Experiment gives TaRh3 (Pm-3m) a = 3.86 Å (L1_2). r2SCAN predicts that L12 TaRh3 in Pm-3m has an a-axis lattice constant of 3.864 angstrom, a D_calc of 14.10 g cm⁻³, an average nearest-neighbor distance ⟨dNN⟩ of 2.732 angstrom, a shortest bond length from Ta to its first coordination sphere of 2.732 angstrom and a longest Ta bond length in the first coordination shell of 2.732 angstrom.
HSE06 predicts that tetragonal SnGe2Si5 in P-42m (uniaxial strain ε = +2% along [001]) has a theoretical smallest valence-to-conduction band gap at the same k-point of 0.758 eV.
HSE06 gives orthorhombic HfTiSi2 in Pmn2_1 (remark: doubtful: it includes the strain energy of another functional's geometry) a formation enthalpy of -0.85 eV/atom.
r2SCAN gives tetragonal LaNiSi in I4_1md an average volume per atom of 20.4 A^3/atom.
PBEsol predicts that tetragonal NbSbP2O10 in P4mm has a static k value of 12.2.
PBEsol gives monoclinic Rb2LaBiTe2S2 in P2/m (remark: doubtful: the cell and its end members may not have kept one structure) a ΔH_mix relative to Rb2LaBiTe4 (P2/m) and Rb2LaBiS4 (P2/m) of 37.55 meV/atom.
HSE06 gives tetragonal CaCuTeF in P4/nmm (biaxially strained by +1.5% in the (001) plane) an a-axis lattice constant of 4.146 angstrom, a c-axis lattice parameter of 9.025 angstrom, a D_calc of 5.357 g cm⁻³, an average nearest-neighbor distance ⟨dNN⟩ of 2.535 angstrom, a shortest bond length from Te to its first coordination sphere of 2.668 angstrom and a longest Te bond length in the first coordination shell of 2.668 angstrom.
PBEsol gives alpha′-Ag3In in Pm-3m (uniaxial strain ε = +0.5% along [111]) (remark: doubtful: the k-mesh, or the interpolation on it, may be too coarse; without LO-TO splitting) a highest phonon wavenumber at q = 0 (without LO–TO splitting) of 158 cm⁻¹.
GFN1-xTB (tight binding) predicts that hexagonal GeC (germanium carbide) in P-6m2 ((0001) in-plane biaxial strain of -3%, no out-of-plane cell relaxation) has an E(ε) − E(0) of 30.26 meV/atom and a mean in-plane normal stress in the tension-positive convention of -13.71 GPa.
LDA gives orthorhombic LaNiMnGe2 in F222 a magnetic moment of 0.60 μB per atom.
Measurements on unstrained Ga2S3 (α, monoclinic, Cc) find an optical gap of 3.44 eV. PBEsol predicts that monoclinic digallium trisulfide in Cc (biaxially strained by +2.4% in the (001) plane) has a theoretical smallest valence-to-conduction band gap at the same k-point of 1.757 eV.
PBEsol predicts that monoclinic Ga2SeTe2 in Cc (biaxially strained by -1% in the (010) plane) (remark: doubtful) has a static k value of 13.8.
GFN1-xTB (tight binding) gives monoclinic WMo2S2Se4 in Cm (uniaxial strain ε = +1.2% along [010]) (remark: without LO-TO splitting) a highest phonon wavenumber at q = 0 (without LO–TO splitting) of 377 cm⁻¹.
PBEsol gives Ta2BP in P63/mmc a C33 of 440.8 GPa, a C44 of 231.5 GPa, a ν (Hill average) of 0.226, an aggregate compressional wave velocity VP of 6.055 km/s, a polycrystalline transverse sound velocity of 3.603 km/s and a Debye temperature from elastic constants of 496.0 K.
OFR2 gives Sc4BiSb3S4 in I4mm a N(E) within ~0.4 eV of EF of 0.419 states/eV per atom.
When ZnO (P63mc) is measured, the highest zone-centre phonon is 552 cm⁻¹ (the silent B1 mode, at 10 K, by inelastic neutron scattering, on a single crystal). r2SCAN predicts that B4 zinc monoxide (remark: without LO-TO splitting) has a highest phonon wavenumber at q = 0 (without LO–TO splitting) of 544 cm⁻¹.
HSE06 gives MoTiSe2Te2 in P2/m a theoretical band gap of 0.00 eV.
PET-MAD-S 1.6+D3(BJ) (machine-learned potential) gives rhombohedral Sr2CuO2F in R-3m an average volume per atom of 18.1 A^3/atom.
r2SCAN+D3(BJ) gives monoclinic BiSbTe3 in P2/m a theoretical band gap of 0.49 eV.
PBEsol gives tetragonal CaCo2Si2 in I4/mmm a formation enthalpy of -0.68 eV/atom.
WC predicts that Rb6Au4BrCl in I4/mmm has a theoretical band gap of 0.90 eV.
r2SCAN+rVV10 gives monoclinic PbCdSn2Se4 in C2/m ((010) in-plane biaxial strain of +3%, no out-of-plane cell relaxation) a theoretical smallest valence-to-conduction band gap at the same k-point of 0.934 eV.
PBEsol predicts that rhombohedral Ca2Pd3Al in R-3m has a N(E) within ~0.2 eV of EF of 0.392 states/eV per atom, a G_Hill of 39.92 GPa, a Hill Young's modulus EH of 105.2 GPa, a C11 of 168.8 GPa, a C12 of 55.76 GPa and a C13 of 61.22 GPa.
r2SCAN+SOC predicts that orthorhombic La2YMg in Pmmm has a N(E) within ~0.2 eV of EF of 1.186 states/eV per atom and an average band velocity magnitude at EF of 2.510 10⁵ m/s.